compound & space group & case & theory & remark & volume [Å³ per atom] & observed \\
\hline
TaVSe5 & I4mm & at 2 GPa & PET-MAD-S 1.6 (machine-learned potential) & - & 35.1 & - \\
zinc blende ZnSe & - & - & PET-MAD-S 1.6 (machine-learned potential) & - & 22.7 & volume = 22.76 Å³/atom (diffraction) \\
Co3PtSi4 & R3 & - & PBE & - & 11.8 & - \\
Ge5Sn & I-4m2 & - & GFN1-xTB (tight binding) & - & 25.5 & - \\
PbCl2 & Fm-3m & ε_[110] = +1.5%, uniaxial & r²SCAN & - & 28.7 & unstrained PbCl2 (Pnma): volume = 25.91 Å³/atom (diffraction) \\
AlBNAs & P-6m2 & - & PBE+D3(BJ) & - & 14.9 & - \\
Ti2Si3C5 & R3m & - & PBE & - & 11.5 & - \\
LaCeAl2Sn2 & P-6m2 & - & PET-OMat-S (machine-learned potential) & - & 26.2 & - \\
ordered Si2.5Ge0.5P4 & Pm & - & PBE & - & 20.7 & - \\
K2TaNbO6 & P4mm & +1% biaxial strain in the (001) plane & r²SCAN & - & 13.0 & - \\
HT-clinoenstatite MgSiO3 & - & - & rigid-ion Morse (force field) & - & 11.0 & MgSiO3 (Pbca): volume = 10.40 Å³/atom (diffraction) \\
palmierite-type Sr3P2O8 & - & ε_[11-20] = +2%, uniaxial & WC & - & 12.6 & unstrained Sr3P2O8 (R-3m): volume = 12.76 Å³/atom (300 K, diffraction) \\
SnS2 & I-42d & - & PBE & doubtful: it relaxed to a cell whose proportions differ from the given one's by over 8% & 30.9 & - \\
CoNi2Si6 & Immm & - & MACE-MPA-0 (machine-learned potential) & - & 13.2 & - \\
TiGeSi2O8 & Immm & -1% biaxial strain in the (100) plane & rSCAN & - & 8.7 & - \\
zinc blende BP & F-43m & ε_[111] = -0.5%, uniaxial & PET-OMat-S (machine-learned potential) & - & 11.7 & unstrained BP (F-43m): volume = 11.77 Å³/atom (diffraction) \\
SrAg4AsSb & R3m & -1.6% uniaxial strain along [0001] & PET-OMAD-S (machine-learned potential) & - & 21.0 & - \\
Al2Pb & Fm-3m & - & LDA & - & 25.6 & - \\
Al3Ta3N8 & Pm & ε_biax = -1.5% in the (001) plane & PBEsol & - & 13.1 & - \\
Sn7Ge2Si7 & P3m1 & - & MACE-MPA-0 (machine-learned potential) & - & 26.9 & - \\
GaAlN2 & R3m & - & r²SCAN & - & 10.9 & - \\
rock-salt MgS & Fm-3m & - & PET-OMAD-S (machine-learned potential) & - & 17.4 & volume = 17.61 Å³/atom (diffraction) \\
Ta2Co & I4/mcm & - & PBEsol & - & 15.0 & volume = 15.49 Å³/atom (diffraction) \\
ordered In0.75Ga0.25P & P3m1 & - & PET-OMAD-S (machine-learned potential) & - & 24.1 & - \\